Simulation summary

With SevenNet-l3i5 (machine-learned potential), we obtain for a Cd substitutional on Sc (CdSc) (site 2 of 2) in Sc$_3$ZrGa$_{12}$ (space group P4/mmm, No. 123) (1-in-6 replacement) a substitution energy E$_{sub}$ of 2.66 eV. Calculations on a neutral vacant Br site (VBr) (site 2 of 3) in ZrBr$_2$Cl (space group Amm2, No. 38) (32-atom supercell, referenced to the pure elements) with rev-vdW-DF2 yield a ΔE$_f$ of 3.93 eV. Calculations on the (010) surface plane of Fe$_5$Ni$_6$Cu (space group Cmmm, No. 65) (slab thickness = 10.5 Å) with EAM (force field) yield a surface energy γ of 1.75 J m⁻². Calculations on HfMoGe (space group P31m) with hybrid DFT (HSE06) yield an electronic density of states near the Fermi level (within about 0.4 eV) of 0.609 states/eV per atom. With hybrid DFT (HSE06), we obtain for the (11-20) surface plane of SrMgAg$_2$Zn$_2$ (space group P-3m1, No. 164) (slab thickness = 6.8 Å) a calculated E$_g$ of 0.00 eV. With rVV10, we obtain for an Ag substitutional on Cu (AgCu) in Cu$_2$PtC$_6$N$_8$H$_6$ (space group P-3m1, No. 164) (1-in-6 replacement) a calculated largest energy gap near the Fermi level of 2.162 eV and a calculated HOMO-LUMO energy gap ΔE$_{HL}$ of 2.162 eV. Calculations on Ca2In3 (space group Fdd2) with MACE-MPA-0 (machine-learned potential) yield an E$_{form}$ of -0.42 eV atom⁻¹. With DFT (r2SCAN), we obtain for a Sb substitutional on As (SbAs) (site 2 of 3) in Ca$_2$TiNi$_3$As$_4$ (space group C222, No. 21) (1-in-12 replacement) an electronic density of states near the Fermi level (within about 0.4 eV) of 0.460 states/eV per atom. Calculations on the (10-10) surface of MgLaCu2Ga2 (space group P-3m1) (11.0 Å film) with HISS yield an electronic density of states near the Fermi level (within about 0.2 eV) of 0.470 states/eV per atom. With DFT-PBEsol, we obtain for CoNiV$_4$Se$_8$ (space group P-1, No. 2) an E$_{form}$ of -0.65 eV atom⁻¹. With hybrid DFT (HSE06), we obtain for a Cr substitutional on Mo (CrMo) (site 1 of 3) in TaW$_3$Mo$_3$N$_7$ (space group Cm, No. 8) (1-in-9 replacement) an electronic density of states near the Fermi level (within about 0.4 eV) of 0.338 states/eV per atom, a near-E$_F$ spin polarization of 1.18 %, a net spin magnetization integrated over the cell of 3.259 Bohr magnetons and a maximum site-projected spin moment of 2.835 Bohr magnetons. Calculations on Hf$_4$C$_2$SiGe (space group P-6m2, No. 187) with hybrid DFT (HSE06) (remark: doubtful: it includes the strain energy of another functional's geometry) yield an E$_{form}$ of -0.88 eV atom⁻¹. With rVV10, we obtain for a 2D sheet of NpO$_2$F$_2$ (space group R-3m, No. 166) (2 monolayers) a valence band maximum below the vacuum level of 7.41 eV. Calculations on an In substitutional on Ge (InGe) (site 1 of 3) in Pt$_2$Ni$_{12}$Ge$_7$ (space group P-6, No. 174) (1-in-14 replacement) with DFT-PBEsol yield a substitution energy E$_{sub}$ of 1.37 eV. With DFT (r2SCAN), we obtain for a neutral vacant H site (VH) (site 2 of 3) in RbKMg$_2$H$_6$ (space group P4/mmm, No. 123) (40 atoms per supercell) a net spin magnetization integrated over the cell of 1 Bohr magnetons and a maximum site-projected spin moment of 0.027 Bohr magnetons. With DFT-PBEsol, we obtain for an Ag substitutional on Mg (AgMg) in MgSc$_2$SnO$_6$ (space group R3, No. 146) (1-in-4 replacement) a net spin magnetization integrated over the cell of 1 Bohr magnetons and a maximum site-projected spin moment of 0.418 Bohr magnetons. Calculations on a neutral vacant Si site (VSi) in GeSi$_4$ (space group I4$_1$/a, No. 88) (40 atoms per supercell) with hybrid DFT (HSE06) yield a calculated HOMO-LUMO energy gap ΔE$_{HL}$ of 0.000 eV. With DFT (r2SCAN), we obtain for the (10-10) surface plane of LaScPd$_2$Ga$_2$ (space group P-3m1, No. 164) (slab thickness = 7.7 Å) an electronic density of states near the Fermi level (within about 0.2 eV) of 0.785 states/eV per atom. With DFT-PBEsol, we obtain for the (100) surface of Mn2PAs (space group Pmn21) (9.7 Å film) a mean nearest-neighbor separation of 2.282 Å, a film thickness measured between the outermost atomic centers of 8.367 Å and a smallest interatomic separation of 2.227 Å. When Ta2N (P-31m) is measured, the formation enthalpy is -270.7 kJ/mol (298.15 K, combustion bomb calorimetry). With hybrid DFT (HSE06), we obtain for Ta2N (space group P-31m) (remark: doubtful: it includes the strain energy of another functional's geometry) an E$_{form}$ of -1.04 eV atom⁻¹. With HSEsol, we obtain for neutral antisite Sc on the Cu sublattice (ScCu) in Sc$_4$Pd$_2$CuIn (space group R-3m, No. 166) (32 atoms per supercell) an electronic density of states near the Fermi level (within about 0.4 eV) of 0.530 states/eV per atom. With DFT-PBEsol, we obtain for V$_5$Mn$_6$Ga (space group C2/m, No. 12) (remark: doubtful: it relaxed to a cell whose proportions differ from the given one's by over 8%) an electronic density of states near the Fermi level (within about 0.4 eV) of 0.641 states/eV per atom, a near-E$_F$ spin polarization of -31.78 % and a maximum site-projected spin moment of 0.661 Bohr magnetons. With DFT-PBEsol, we obtain for TaNbIn (space group I4mm, No. 107) (remark: without LO-TO splitting) a maximum zone-center phonon frequency (no LO-TO splitting) of 200 1/cm. In experiments on GeSe (Pnma), the volume is 22.57 Å³/atom (diffraction). With rev-vdW-DF2, we obtain for GeSe (space group Amm2, No. 38) an average volume per atom of 24.0 Å³/atom. With DFT-PBEsol, we obtain for Zr substituting for La in La6RhCo2 (space group P-31m) (1 in 18) a substitution energy E$_{sub}$ of 0.66 eV. Calculations on the (001) surface plane of YTiF$_6$ (space group Fm-3m, No. 225) (slab thickness = 12.4 Å) with DFT (r2SCAN) yield a near-E$_F$ spin polarization of 100 % and a maximum site-projected spin moment of 0.878 Bohr magnetons. With DFT-PBEsol, we obtain for Cu$_2$GeSe$_3$ (space group Cm, No. 8) an electronic density of states near the Fermi level (within about 0.4 eV) of 0.199 states/eV per atom. With DFT-PBEsol, we obtain for a Ti substitutional on Zr (TiZr) in Hf$_2$ZrNbN$_4$ (space group P-6m2, No. 187) (1-in-4 replacement) an electronic density of states near the Fermi level (within about 0.4 eV) of 0.347 states/eV per atom. With r2SCAN+SOC, we obtain for the (110) surface plane of BaAg$_2$Sb$_2$ (space group P4/nmm, No. 129) (slab thickness = 9.5 Å) an electron work function of 4.05 eV. With r2SCAN+D3(BJ), we obtain for the (100) surface plane of Sc$_5$SiS$_5$ (space group C2/m, No. 12) (slab thickness = 11.0 Å) an electron work function of 3.71 eV. Calculations on ZrTiTe$_4$ (space group P2/m, No. 10) with r2SCAN+D3(BJ) yield an average volume per atom of 28.9 Å³/atom. Calculations on a neutral vacant Sb site (VSb) (next to 5 Ag, 2 In and 2 Sn) in Ag$_{10}$In$_3$SnSb$_2$ (space group Pm, No. 6) (32 atoms per supercell) with hybrid DFT (HSE06) yield an electronic density of states near the Fermi level (within about 0.4 eV) of 0.286 states/eV per atom.